Simulation summary

At the GGA-PBEsol level, DyRhBi in P-62m shows an energy of formation of -0.78 eV/atom.
At the r2SCAN+rVV10 level, Tl2ZnTe2 in Ibam, orthorhombic shows a volume of 32.9 Å³/atom.
At the r2SCAN+rVV10 level, Mg2ScTaO6 in R32, rhombohedral shows a net moment of 0.00 μB/atom.
At the HSE06 level, Li2CdGeO4 in I-4 shows a theoretical least direct gap of 4.14 eV.
At the phonons alone in r2SCAN, at 300 K level, LaAuSiH in P-3m1, trigonal shows a mean free path of electrons at 300 K in r2SCAN of 7.4 nm.
At the r²SCAN level, SrTiN2 in I-42d, tetragonal shows a theoretical least direct gap of 2.90 eV. In experiments on SrTiN2 (P4/nmm), the band gap is 1.63 eV (polycrystal, optical absorption edge).
According to r2SCAN+rVV10, Mg4As2Se in R-3m, rhombohedral has a lowest optical vibration at Γ of 68 cm⁻¹, a highest vibration at Γ, with the longitudinal shift of 342 cm⁻¹ and a mean frequency of the polar vibrations of 129 cm⁻¹.
According to r²SCAN, CsTiOF3 in P31m has a change of the mean refractive index with pressure of 22.48 10⁻³ per GPa, a largest stress-optic coefficient of 28.72 per TPa, a largest acousto-optic figure of merit for longitudinal sound of 79.7 10⁻¹⁵ s³/kg and a largest Brillouin figure n⁷p²/ρv of 600.8 10⁻⁹ m² s/kg.